First-principles data

trigonal ZrSnS4 [P-3m1]; PBE+rVV10L (remark: doubtful: it includes the strain energy of another functional's geometry); energy of formation: -1.04 eV/atom
BiMnAl2O6 [R3]; PBE+U; lattice constant a: 5.236 Å; lattice constant c: 13.49 Å
rhombohedral ordered Sn0.5Si0.5C [R3m], biaxial ε_∥ = +1.6%, (0001) plane; PET-OMAD-S (machine-learned potential) (remark: without LO-TO splitting); top optical phonon: 778 cm-1
Al4P3As [Cm]; PET-OMAD-S (machine-learned potential) (remark: without LO-TO splitting); top optical phonon: 428 cm-1
cubic KNbH3 [Pm-3m], biaxial ε_∥ = +1%, (111) plane; DFT (PBEsol) (remark: without LO-TO splitting); top optical phonon: 1396 cm-1
orthorhombic ordered Hf0.5Zr2.5Ti2Si3 [Amm2]; DFT (r2SCAN) (remark: doubtful: it includes the strain energy of another functional's geometry); energy of formation: -0.89 eV/atom
trigonal ordered Ge0.2Si0.8C [P3m1], biaxial ε_∥ = +1%, (0001) plane; GFN1-xTB (tight binding); calculated band gap: 2.19 eV
hexagonal ordered MnSe0.5Te0.5 [P-6m2], biaxial ε_∥ = -0.8%, (0001) plane; rev-vdW-DF2; net moment: 0.00 μB/atom
monoclinic ordered CuGaS0.5Se1.5 [C2]; DFT (LDA); volume: 20.1 Å³/atom
orthorhombic CdBeSSe [Pmm2]; PET-MAD-S 1.6 (machine-learned potential) (remark: without LO-TO splitting); top optical phonon: 525 cm-1
trigonal tellurium; PET-OMat-S+D3(BJ) (machine-learned potential); elastic constant C44: 36.41 GPa; Poisson's ratio (Hill average): 0.336; longitudinal speed of sound in a polycrystal: 2.788 km/s; transverse speed of sound in a polycrystal: 1.385 km/s; elastic Debye temperature: 144.7 K; vs expt.: C44 31.4 GPa (trigonal, adiabatic), Poisson's ratio 0.33 (hexagonal), longitudinal speed of sound 2610 m/s (hexagonal, 293 K), transverse speed of sound 1.41 km/s (polycrystal, 98% dense, ultrasonic pulse-echo), Debye temperature 153 K (low temperature limit)
wurtzite aluminum nitride [P63mc], lattice parameters set to GaN values; DFT (PBE); bulk modulus: 127 GPa; vs expt.: unstrained AlN (wurtzite, P63mc): bulk modulus 210 GPa (300 K, adiabatic, derived from single-crystal stiffnesses)